Calculated properties

Formula	Space group	Case	experiment	Functional	Volume [Å³/atom]
FeCo3PtNi3	P-4m2	-	-	DFT-PBE	11.7
In1 Rb1 Te2	I4/mcm, No. 140	-	-	DFT-PBE	38.4
Ca1 Cr2 Ge2	Fddd, No. 70	-	-	DFT-PBE	19.8
B3 ZnO	-	-1.5% biaxial strain parallel to (110)	unstrained ZnO (P63mc): volume 11.90 Å³/atom (298 K, diffraction)	Tersoff (force field)	11.7
NaV2O5	Pmmn	at 12 GPa	NaV2O5 (Pmmn) at ambient pressure: volume 12.25 Å³/atom (295 K, diffraction)	DFT-PBEsol	9.8
Ga2PSb	P3m1	-	-	PET-OMat-S (machine-learned potential)	25.4
C4 Cr1 Nb1 Ta4	C2/m, No. 12	-	-	DFT-PBE	12.5
ferroelectric NaNO2	-	-2.4% biaxial strain parallel to (100)	unstrained NaNO2 (Imm2): volume 13.00 Å³/atom (30 K, diffraction)	PBE+D4	13.3
ordered In0.5Ga0.5P	P3m1, No. 156	-	-	DFT (LDA)	22.3
Pb1 Sn4 Te5	I4/mmm, No. 139	+3% biaxial strain parallel to (100)	-	PET-MAD-S 1.6 (machine-learned potential)	34.4
ordered In0.5Ga0.5As	P3m1, No. 156	-	-	DFT-PBEsol	25.5
hexagonal diamond Si	P63/mmc, No. 194	-0.5% biaxial strain parallel to (10-10)	unstrained Si (Fd-3m): volume 20.02 Å³/atom (300 K, diffraction)	DFT-PBE	20.3
ordered PbS0.5Se0.5	R-3m, No. 166	-	-	PW91	28.9
Sc4In2GaAlN8	Cm	-	-	DFT-PBEsol	11.0
Be1 Cd3 S3 Se1	R3m, No. 160	-	-	RPBE	24.9
Al6 As1 P5	C222, No. 21	-	-	PET-OMat-S (machine-learned potential)	21.3